First-principles data

With r2SCAN meta-GGA, we obtain for ZnCd₂Hg₃S₃Te₃ (space group No. 8) a maximum zone-centre vibrational frequency of the computational cell of 283.8 cm⁻¹ and a ΔE_mix vs. R3m CdHgSTe and R3m ZnHgSTe of 0.049 meV/atom. With DFT (PBE), we obtain for Pd₃AgCu₂Sn₂ (space group No. 6) an electronic density of states near the Fermi level (within about 0.4 eV) of 0.392 states/eV per atom. Calculations on Cd₆Te₄SSe (space group No. 8) with vdW-DF yield a directionally averaged hole effective mass (harmonic mean) of 0.134 m₀ and a ΔE_mix vs. Cm Cd₆S₅Se and Cm Cd₆Te₅Se of 10.87 meV/atom. Calculations on SiGe (space group No. 8) with GFN1-xTB (tight binding) yield a calculated widest gap in the density of states around E_F of 0.223 eV and a calculated gap between the highest occupied and lowest unoccupied levels of 0.223 eV. As measured, Si0.5Ge0.5 (alloy, amorphous) has an optical gap of 1.43 eV (film, hydrogenated a-Si,Ge:H, about 50 at.% Ge, magnetron sputtered, Tauc plot). Calculations on a (110) slab of CoNiGeSi (space group No. 25) (t_film = 8.9 Å) with r2SCAN meta-GGA (remark: doubtful: the cells may differ in a second way, such as a distortion that only some of them made, so their differences needn't come from the stated change) yield a specific surface energy of 1.1 J m-2. With r2SCAN meta-GGA, we obtain for Si₇C₆Ge (space group No. 8) a formation energy per atom of -0.1 eV/atom. With DFT (PBE), we obtain for a (111) slab of Pt₃Au (space group No. 221) (t_film = 11.6 Å) an average nearest-neighbour interatomic distance of 2.812 Å, a slab thickness between the outermost nuclei of 9.601 Å and a closest atom–atom distance of 2.801 Å. With DFT (PBE), we obtain for a (100) slab of PtNiSi₂ (space group No. 31) (t_film = 8.8 Å) an average nearest-neighbour interatomic distance of 2.327 Å, a slab thickness between the outermost nuclei of 6.992 Å and a closest atom–atom distance of 2.236 Å. With PET-OMat-S (machine-learned potential), we obtain for a (100) slab of LiLaBi₂ (space group No. 129) (t_film = 6.8 Å) a specific surface energy of 0.7 J m-2. Calculations on a sheet of 1T-SnSe2 (space group P-3m1) (2 layers) with r2SCAN meta-GGA yield an ionization energy of 6.3 eV. Calculations on Nb-site Bi (Bi(Nb)) (site 1 of 3) in TaNb₆C₇ (space group No. 166) (5.56% Bi-doped) with optB88-vdW yield an electronic density of states near the Fermi level (within about 0.4 eV) of 0.346 states/eV per atom. With r2SCAN meta-GGA, we obtain for a (112̄0)-oriented film of ScYN₂ (~8 Å thick) an EA of 1.6 eV. Calculations on ScHf2Zr2AlN2 (space group P3m1) with DFT (PBE) yield an electronic density of states near the Fermi level (within about 0.4 eV) of 0.645 states/eV per atom. With PET-OMat-S (machine-learned potential), we obtain for a neutral Cl-on-Br antisite in Na2BrCl (space group P4/mmm) (32-atom cell, from the pure elements) a formation energy E_f of -0.6 eV. With DFT (PBE), we obtain for a (010) slab of CdHgZnS₃ (space group No. 8) (t_film = 8.1 Å) an average nearest-neighbour interatomic distance of 2.384 Å, a slab thickness between the outermost nuclei of 6.554 Å and a closest atom–atom distance of 2.281 Å. Calculations on Ti substituting for Hf in HfZr3CN3 (space group Pmmm) (1 in 4) with DFT (PBE) (remark: doubtful: it includes the strain energy of another functional's geometry) yield a ΔE_sub of 0.4 eV. Calculations on gray selenium (Se) with PBE+D3(BJ) yield a lattice parameter a of 4.061 Å and a c-axis length of 5.131 Å. When Se (P3221) is measured, a = 4.366, c = 4.954 Å (powder, X-ray diffraction reference card). With HSEsol, we obtain for a (112̄0) slab of Al₂PAs (space group No. 160) (t_film = 6.0 Å) an EA of 5.0 eV. Calculations on Ga₂AsN (space group No. 8) with r2SCAN meta-GGA yield a formation energy per atom of -0.3 eV/atom. With DFT (PBEsol), we obtain for the (010) surface of PbCrO4 (space group Cmmm) (10.1 Å film) an electronic density of states near the Fermi level (within about 0.2 eV) of 0.478 states/eV per atom, a spin polarization around the Fermi energy of 80.34 % and a maximum atom-resolved spin moment of 1.706 μB. With DFT-LDA, we obtain for a neutral vacancy on the Ga sublattice (V(Ga)) in GaAl₂PAs₂ (space group No. 156) (24 atoms per supercell, pure elements as reference) (remark: doubtful: it includes the strain energy of another functional's geometry) a formation energy E_f of 3.7 eV. Calculations on a (010) slab of PdPt₅Ge₃ (space group No. 38) (t_film = 17.6 Å) with DFT-LDA (remark: doubtful: it includes the strain energy of another functional's geometry) yield a specific surface energy of 1.9 J m-2. Calculations on NiSb2 (space group Pnnm) with DFT (PBE) yield a formation energy per atom of -0.2 eV/atom. As measured, NiSb2 (Pnnm) has a formation enthalpy of -74.1 kJ/mol (ε). With MACE-MPA-0 (machine-learned potential), we obtain for Cd₃In₂SnO₈ (space group No. 8) a bulk modulus B of 117 GPa. With DFT (PBE), we obtain for a (112̄0) slab of Nb₃VN₄ (space group No. 187) (t_film = 7.3 Å) a WF of 4.1 eV. Calculations on the (010) surface of Si2N2O (space group Cmc21) (11.0 Å film) with DFT (PBE) yield an EA of 3.4 eV. With HSE06@PBE, we obtain for a (110) slab of RbNaHI (space group No. 99) (t_film = 6.1 Å) an EA of 1.2 eV. Calculations on Sn-site Ga (Ga(Sn)) (site 3 of 3) in Fe₂SnGe (space group No. 187) (16.7% Ga-doped) with DFT (PBEsol) yield a lattice parameter a of 4.974 Å, a c-axis length of 8.613 Å, an average distance from the dopant site to its 9 nearest neighbors of 2.609 Å and a per-atom volume change ΔV/V_0 of -1.680 %. Calculations on the (110) surface of CdO (space group F-43m) (7.2 Å film) with rSCAN (remark: doubtful: it includes the strain energy of another functional's geometry) yield a specific surface energy of 0.9 J m-2. In experiments on CdO (Fm-3m), the mean surface energy is 0.5 J/m² (rough surface enthalpy from heat of dissolution of powder, heat of solution calorimetry). With DFT (PBE), we obtain for a (010) slab of orthorhombic WP₂ (t_film = 11.2 Å) an average nearest-neighbour interatomic distance of 2.293 Å, a slab thickness between the outermost nuclei of 10.22 Å and a closest atom–atom distance of 2.159 Å. Calculations on Ti₂Ru₃RhAl₂ (space group No. 119) with DFT (PBE) yield a lattice parameter a of 4.293 Å and a c-axis length of 12.21 Å. With DFT (PBEsol), we obtain for a (100) slab of In₂AlAs₃ (space group No. 119) (t_film = 10.5 Å) an EA of 4.3 eV.